Simulation summary

Ta9Sn2Pb (C2/m, #12), -2.4% (100) biaxial strain | r2SCAN meta-GGA | volume: 18.5 Å³ per atom
Li3TaO4 (trilithium tantalate) (I-42m, #121), in the unit cell of Li3VO4 | optB86b-vdW | computed band gap: 5.61 eV [lab value: unstrained Li3TaO4 (alloy, Fm-3m): band gap 4.65 eV]
W3Si2Ge4 (C2, #5) | r2SCAN meta-GGA | formation energy: 0.10 eV per atom
TiSiC2 (R3m, #160), +0.5% [0001] uniaxial strain | WC | energy relative to the unstrained cell: 0.289 meV/atom | uniaxial stress, positive in tension: 1.637 GPa
Ti6O (Cmmm, #65) | DFT (PBEsol) | computed band gap: 0.00 eV
cinnabar-type mercury(II) selenide (P3221, #154) | DFT (PBEsol) | lowest optical phonon at the zone centre (negative if imaginary): 26.40 cm⁻¹
KGaSe2 (I-42d, #122) | DFT (PBEsol) | volume: 28.3 Å³ per atom
Bi3SbSe6 (R3m, #160) | optB88-vdW | volume: 29.7 Å³ per atom